Calculated properties

According to r2SCAN, Cr7 S8 in C2/m (on the lattice of Cr7Se8) has a net magnetization of 1.73 μB/atom.
According to r2SCAN+SOC, Ag2 Al6 Mo1 Ni1 in Amm2 (at 3 GPa) has a density of electronic states g(E) within roughly 0.2 eV on either side of the Fermi level of 0.282 states/eV per atom.
According to HSE06, NaLiZnTe2 in P3m1 (+1.5% biaxial strain in the (0001) plane) has a volume of 27.0 Å^3/atom.
At the r2SCAN level, Cu1 Mn2 Ni2 Pd1 in P4/mmm (at 4 GPa) shows a density of electronic states g(E) within roughly 0.2 eV on either side of the Fermi level of 0.336 states/eV per atom, a spin polarisation in the vicinity of the Fermi level of -13.89 % and a maximum spin magnetic moment on a single atom of 3.895 μB.
According to SCAN, LiMgFeO3 in Imm2 (-0.75% uniaxial strain along [001]) has a theoretical band gap of 1.39 eV.
According to PET-OMat-S (machine-learned potential), N4 Ru1 Ti2 V1 in P-6m2 has an E_form of -0.85 eV atom⁻¹.
At the GFN1-xTB (tight binding) level, Si5Ge4Sn in Imm2 shows a volume of 23.7 Å^3/atom.
At the rVV10 level, C8H6Te2 in P2_1/c (remark: doubtful) shows an average electron effective mass of 1.93 mₑ.
As measured, Ga2 U1 (P6/mmm) has an ordered moment of 3 μB (for U, give or take 0.2, by neutron diffraction, on a powder). According to r2SCAN, Ga2 U1 in P6/mmm (remark: doubtful: the cell's symmetry or starting geometry may have kept it from a lower structure) has a density of electronic states g(E) within roughly 0.2 eV on either side of the Fermi level of 0.802 states/eV per atom, an average Fermi velocity of 4.079 10⁵ m/s, a spin polarisation in the vicinity of the Fermi level of 28.52 % and a maximum spin magnetic moment on a single atom of 2.373 μB.
According to HISS, ZrSi3S8 in C2/m (remark: doubtful: it includes the strain energy of another functional's geometry) has a total energy with respect to the P-3m1-ordered phase of -0.232 meV/atom.
According to rMS-RPBEl, Cl4 Fe1 Pd1 in I-4 (spins parallel) has a net magnetization of 0.67 μB/atom.
According to r2SCAN, Ge2 Pt2 S1 Se3 in I4/mmm (at 4 GPa) has a density of electronic states g(E) within roughly 0.2 eV on either side of the Fermi level of 0.362 states/eV per atom.
According to PBEsol, Co2 Fe1 N1 Pt1 in P4/mmm (-1% biaxial strain in the (001) plane) has a volume of 10.5 Å^3/atom.
At the HSE06 level, Co7 Fe1 in P-6m2 (remark: doubtful: the cell isn't fully relaxed) shows a theoretical band gap of 0.00 eV.
According to BEEF-vdW, FeB-type TiB (+4.5% uniaxial strain along [100], other dimensions held) has a density of electronic states g(E) within roughly 0.2 eV on either side of the Fermi level of 0.530 states/eV per atom, a strain energy Es of 25.98 meV/atom and a uniaxial tensile stress (negative in compression) of 16.90 GPa.
When unstrained Cd1 In2 S4 (Fd-3m) is measured, the band gap is 2.21 eV (300 K, indirect, reflectivity). At the r2SCAN+D3(BJ) level, Cd1 In2 S4 in R3m (on the lattice of ZnIn2S4) (remark: doubtful: the gap is so narrow that the bands may be crossed or inverted) shows a theoretical band gap of 0.05 eV.
At the PET-OMat-S (machine-learned potential) level, Cd3SnMgSe5 in R3m shows a volume of 24.0 Å^3/atom.
According to rev-vdW-DF2, S2 Se2 Sn3 Te2 in P3m1 has a density of electronic states g(E) within roughly 0.2 eV on either side of the Fermi level of 0.330 states/eV per atom.
Experimentally, In2 O4 Sr1 (Pnma) has a volume of 13.10 Å³/atom (diffraction). At the r2SCAN+D3(BJ) level, In2 O4 Sr1 in C2/m shows a volume of 13.7 Å^3/atom.
According to HSE06, As1 Fe1 Ti1 in P-62m (remark: doubtful: a missing or small moment may come from starting with too little spin, or none) has a density of electronic states g(E) within roughly 0.2 eV on either side of the Fermi level of 0.435 states/eV per atom.
At the HSE06 level, Mo3 Ta4 W2 in P-3m1 (remark: doubtful: it includes the strain energy of another functional's geometry) shows an E_form of -0.16 eV atom⁻¹.
At the r2SCAN level, Hf3 O1 Zn1 in Cmcm (on the lattice of Hf3NiO) shows a density of electronic states g(E) within roughly 0.2 eV on either side of the Fermi level of 0.507 states/eV per atom.
Experimentally, N2 (Pa-3) has an optical gap of 8.5 eV (film, 6 K, VUV absorption). According to HSE06+D3(BJ), N in Pa-3 has a theoretical band gap of 9.39 eV.
At the TASK level, Al4 Ga2 P3 Sb3 in P-4m2 (-2.4% biaxial strain in the (001) plane) shows an average electron effective mass of 0.27 mₑ.